Simulation summary

anti-CdI2-type Ti₂O (P3̄m1), uniaxial [11̄00] strain of +2%, laterally clamped by HISS → theoretical band gap 0.00 eV
Ba₂CoAuN (P4/mmm), under 1.5 GPa pressure by DFT-HSE06 → theoretical band gap 0.00 eV
TiNbVW (F4̄3m), (001) biaxial strain, ε = +1.5% by DFT-HSE06 → theoretical band gap 0.00 eV
Ge₅C₃ (R3m) by HISS → theoretical band gap 0.00 eV
SrAu₂MgSn (I4̄m2) by DFT-HSE06 → theoretical band gap 0.00 eV
CsKPdBr₄ (I4̄m2) by DD-PBE0 → theoretical band gap 4.61 eV
PbHfO₃ (C2/m) by SOGGA11-X → theoretical band gap 4.92 eV; vs measured: PbHfO3 (perovskite, Pbam): band gap 3.4 eV (optical measurement)
Bi4S3 (R-3m), on the lattice of Bi4Se3 by HISS+SOC → theoretical band gap 0.00 eV
SnGe₃Se₃Te (Pm), -2.4% biaxial strain in (001), no Poisson relaxation by DFT-HSE06 → theoretical band gap 0.58 eV
Cu₃MoAs₂ (P4̄m2) by DFT (LDA) → theoretical band gap 0.00 eV
HfRuIrIn (F4̄3m) by PBEsol+DMFT → theoretical band gap 0.00 eV
W₃V₂C₅ (P6̄m2) by DFT-PBEsol → theoretical band gap 0.00 eV
KAgO₂ (Pmmm) by vdW-DF-C09 → theoretical band gap 0.42 eV
La₂PTe (R3̄m) by DFT-HSE06 → theoretical band gap 0.00 eV
corundum-type Ga₂O₃ by revTPSS → theoretical band gap 2.80 eV; vs measured: band gap 5.1 eV (α, corundum)
InGaAl₂P₃As (Cm) by HSE12s → theoretical band gap 2.07 eV
H₄SnNCl₃ (R3), under 3 GPa pressure by HSE06+D3 → theoretical band gap 1.42 eV
YScAg4 (Cmmm) by optB88-vdW → theoretical band gap 0.00 eV
Cd₂MnS₃ (P6₃mc), (112̄0) biaxial strain, ε = +1% by DFT-HSE06 (remark: not the ground state) → theoretical band gap 1.88 eV
La2PdAgGe2 (P-6m2) by DFT-HSE06 → theoretical band gap 0.00 eV
ordered Ga₀.₅Al₀.₅N (P3m1) by GW (G0W0 from PBE) → theoretical band gap 4.31 eV
Ti₃Ta (Cmcm), in the Ti₃V lattice by DFT-PBEsol → theoretical band gap 0.00 eV; vs measured: unstrained Ti3Ta (phase not stated): band gap 0 eV (a metal, no gap)
low cristobalite (SiO₂), +2% uniaxial strain parallel to [001] by DFT-PBEsol → theoretical band gap 5.56 eV; vs measured: unstrained SiO2 (amorphous, fused silica): band gap 9.0 eV (298 K)
wurtzite AlN (P63mc) by r²SCANh → theoretical band gap 5.65 eV; vs measured: band gap 6.2 eV (adamantine, 300 K)
Ca₂Sn₃O₈ (C2/m), +1% uniaxial strain parallel to [010] by AM05 → theoretical band gap 2.70 eV
CoPS (Pmn21), +2% uniaxial strain along [100] by DFT-HSE06 → theoretical band gap 1.32 eV; vs measured: unstrained CoPS (pyrite-type derivative, tetragonal): band gap 0.4 eV (298 K)
NiZnAl4 (I41/amd) by r²SCAN+rVV10 → theoretical band gap 0.00 eV
PbCdSn₂Se₄ (C2/m) by DD-RSH-CAM → theoretical band gap 0.58 eV
CsKBe₂Br₆ (Cm), (100) biaxial strain, ε = -0.75% by GLLB-SC → theoretical band gap 8.14 eV
Li₂YBiTe₄ (P2/m) by DFT-PBEsol → theoretical band gap 1.26 eV
ordered In₀.₅Ga₀.₅Se (P3m1), shear strain of +3% between the [112̄0] and [0001] directions by RS-DDH → theoretical band gap 1.41 eV
CsNa₂H₂F (Immm) by M06-2X → theoretical band gap 5.35 eV